Experimentally, unstrained BaZrO3 (cubic perovskite, Pm-3m) has a smallest direct gap of 4.89 eV (UV-visible transmittance). With LDA, we obtain for cubic BaZrO3 (Pm-3m, #221) (under uniaxial strain of +2% in the [001] direction, other dimensions fixed) a calculated minimum vertical band gap of 3.255 eV.

With optB88-vdW, we obtain for the magnesium cadmium zinc sulfide MgCdZnS3 (R3m, #160) (uniaxial strain ∥ [11-20]: -2%) a calculated minimum vertical band gap of 1.598 eV.

Calculations on the barium hafnium oxide Ba6HfO8 (Fm-3m, #225) with HSE yield a calculated minimum vertical band gap of 3.833 eV.

Calculations on InGa2P2Sb (Imm2, #44) (uniaxial strain ∥ [010]: -0.75%) with TASK yield a calculated minimum vertical band gap of 1.032 eV.

As measured, MgSiAs2 (I-42d) has a band gap of 1.83 eV. Calculations on chalcopyrite MgSiAs2 (I-42d) with evGW0@r2SCAN yield a calculated minimum vertical band gap of 1.861 eV.

With HSE, we obtain for the scandium silver sulfide ScAgS2 (P3m1, #156) a calculated minimum vertical band gap of 3.104 eV.

With optPBE-vdW, we obtain for GeSb4Se7 (P-3m1, #164) (strained +1.5% in shear between [1-100] and [0001]) a calculated minimum vertical band gap of 0.168 eV.

Calculations on Na2LaO6I (R-3, #148) (biaxial ε∥ = +1%, (11-20) plane) with DD-PBE0 yield a calculated minimum vertical band gap of 5.871 eV.

Calculations on Cs2YScS4 (P-3m1) with LDA (VWN) yield a calculated minimum vertical band gap of 2.366 eV.

With LDA, we obtain for Ga6N5P (P31m, #157) a calculated minimum vertical band gap of 1.322 eV.

With DD-r2SCANH, we obtain for Ce2N2Se (P-3m1, #164) (-3% biaxial (0001) strain at constant perpendicular cell length) a calculated minimum vertical band gap of 1.826 eV.

Calculations on AuP2 (P21/c) with evGW0@r2SCAN yield a calculated minimum vertical band gap of 0.432 eV.

In experiments on B (amorphous), the smallest direct gap is 2.08 eV (298 K, onset of direct absorption, tentative assignment, 0.37 um film, optical absorption). Calculations on α-B (R-3m, #166) (pressurized to 7.5 GPa) with rSCAN yield a calculated minimum vertical band gap of 1.886 eV.

Measurements on unstrained AlAs (F-43m) find a smallest direct gap of 3.13 eV (Gamma-Gamma). With HSE, we obtain for zincblende AlAs (F-43m, #216) (biaxial ε∥ = +1%, (111) plane) a calculated minimum vertical band gap of 2.668 eV.

With B3PW91, we obtain for the magnesium zinc selenide MgZnSe2 (Pmn21, #31) a calculated minimum vertical band gap of 2.700 eV.

Calculations on the lanthanum silver cadmium arsenide LaAgCdAs2 (P3m1, #156) (at the lattice parameters of LaAgCdP2) with DD-r2SCANH yield a calculated minimum vertical band gap of 1.316 eV.